When Mg2PdPt in I4/mmm is calculated with DFT-PBEsol, the mean atomic volume is 15 Å³/atom. When hexagonal GaP (ε_biax = -1.5% in the (11-20) plane) is calculated with DFT (LDA), the mean atomic volume is 20 Å³/atom. Experiment gives unstrained GaP (F-43m) a volume of 20.24 Å³/atom (diffraction). When Cd3Mg3S2Se4 in P3m1 is calculated with AM05, the mean atomic volume is 26 Å³/atom. We ran PBEsol+D3(BJ) on Mg3NSb in Pm-3m and found that its mean atomic volume is 16 Å³/atom. We ran DFT-PBEsol on GeTi in Cmcm and found that its mean atomic volume is 17 Å³/atom. When AlPt2Si2 in C2/m is calculated with DFT-HSE06, the mean atomic volume is 16 Å³/atom. We ran r2SCAN+rVV10 on Au2CaHf in P4/mmm and found that its mean atomic volume is 21 Å³/atom. When Gd2LaPb9 in P-3m1 is calculated with SevenNet-l3i5 (machine-learned potential), the mean atomic volume is 30 Å³/atom. We ran rVV10 on 1T-S2Sn (ε_biax = +1.6% in the (10-10) plane) and found that its mean atomic volume is 24 Å³/atom. When AsInSSe3 in P1 is calculated with DFT-r2SCAN, the mean atomic volume is 29 Å³/atom. We ran BEEF-vdW on Cs2AuCl in Cmcm (remark: doubtful: it relaxed to a cell whose proportions differ from the given one's by over 8%) and found that its mean atomic volume is 47 Å³/atom. We ran DFT-HSE06 on ordered Mg0.5Hg0.5Se in I-42d ([001] axis strained uniaxially by -1%) and found that its mean atomic volume is 28 Å³/atom. When Ga7As6P in I-4m2 is calculated with GFN1-xTB (tight binding), the mean atomic volume is 24 Å³/atom. When ordered SnS0.2Se0.6Te0.2 in I4mm is calculated with HISS, the mean atomic volume is 28 Å³/atom. When ScRuIn in I4mm is calculated with DFT-r2SCAN, the mean atomic volume is 18 Å³/atom. When Zr2HfS2Se4 in P3m1 is calculated with rVV10, the mean atomic volume is 25 Å³/atom. When Cd5SSe5Zn in R3 (ε_biax = +1% in the (0001) plane) is calculated with DFT-r2SCAN, the mean atomic volume is 27 Å³/atom. When PSeZn in Pmn21 is calculated with DFT-r2SCAN, the mean atomic volume is 19 Å³/atom. When Ba2BrN2 in C2/c is calculated with HISS, the mean atomic volume is 25 Å³/atom. We ran PET-MAD-S 1.6 (machine-learned potential) on ordered CsMg0.5Cd0.5As0.75P0.25 in Fmm2 and found that its mean atomic volume is 31 Å³/atom. We ran DFT-PBEsol on ordered In0.2Ga0.4Al0.4P in I-4m2 and found that its mean atomic volume is 21 Å³/atom. When Ca2VO4 in I4/mmm is calculated with PET-OMat-S (machine-learned potential), the mean atomic volume is 13 Å³/atom. When CGaMo2 in R3m is calculated with DFT-r2SCAN, the mean atomic volume is 13 Å³/atom. When Mg2Nb2S7 in C2/m is calculated with DFT-r2SCAN, the mean atomic volume is 25 Å³/atom. We ran r2SCAN+D3(BJ) on SnTi2 in P63/mmc and found that its mean atomic volume is 18 Å³/atom. Experiment gives it a volume of 17.81 Å³/atom (diffraction). When ordered Mg0.4Zn0.6O in I4/mmm (ε_biax = +2% in the (001) plane) is calculated with DFT-PBEsol, the mean atomic volume is 10 Å³/atom. We ran DFT-r2SCAN on GeTiW in P-62m and found that its mean atomic volume is 16 Å³/atom. When Bi4Se3 in R-3m is calculated with r2SCAN+D4, the mean atomic volume is 31 Å³/atom. We ran optB88-vdW on Ir5Pt3 in P4/mmm (P = 7.5 GPa) and found that its mean atomic volume is 15 Å³/atom. We ran DFT-PBEsol on AlNbO6Pb2 in Fm-3m and found that its mean atomic volume is 12 Å³/atom. When La3PAs2 in Immm is calculated with DFT-PBEsol, the mean atomic volume is 28 Å³/atom. When AlCo2Ge in P4/mmm is calculated with SevenNet-0 (machine-learned potential), the mean atomic volume is 12 Å³/atom.